Measurements on BAs (zinc blende, F-43m) at ambient pressure find a smallest direct gap of 4.12 eV (300 K, spectroscopic ellipsometry). c-boron monoarsenide (P = 12 GPa) was studied in DSH, where its computed direct gap Eg,dir equals 4.330 eV.
Within sX-LDA, tetragonal Cs2Sr2SbAs (space group P4mm) is found to have a computed direct gap Eg,dir of 1.348 eV.
tetragonal ordered Cd0.6Hg0.4Te (space group I-4m2) was studied in PBEsol0+SOC, where its computed direct gap Eg,dir equals 1.055 eV.
In experiments on CuGaS0.5Se1.5 (alloy, I-42d) at ambient pressure, the band gap is 1.87 eV (experimental value quoted from Samanta). Within GW (G₀W₀@HSE06), monoclinic Cu2Ga2Se3S (space group C2) (P = 2 GPa) is found to have a computed direct gap Eg,dir of 1.649 eV.
triclinic nitrogen(IV) oxide (NO2) (space group P-1) (P = 8 GPa) was studied in sX-LDA, where its computed direct gap Eg,dir equals 3.662 eV.
Within LDA, orthorhombic ScSbS2F2 (space group Pmn2_1) is found to have a computed direct gap Eg,dir of 2.390 eV.
Al4GeO8 (space group C2/m) (+1% uniaxial strain along [100]) was studied in r²SCAN, where its computed direct gap Eg,dir equals 4.846 eV.
tetragonal magnesium boronitride (Mg3BN3) (space group P4/mmm) ((001) plane strained biaxially by -3%) was studied in r²SCAN, where its computed direct gap Eg,dir equals 1.118 eV.
tetragonal Zn3S2Te (space group I-4m2) was studied in r²SCAN, where its computed direct gap Eg,dir equals 1.669 eV.
trigonal RbLiHfF6 (rubidium lithium hafnium fluoride) (space group P312) was studied in GW (G₀W₀@PBEsol), where its computed direct gap Eg,dir equals 10.96 eV.
monoclinic Ca4H6BrCl (space group C2/m) ((010) plane strained biaxially by -0.75%) was studied in r2SCAN+D3(BJ), where its computed direct gap Eg,dir equals 2.278 eV.
Within r2SCAN0, trigonal MgCd2O3 (magnesium cadmium oxide) (space group P3m1) is found to have a computed direct gap Eg,dir of 2.527 eV.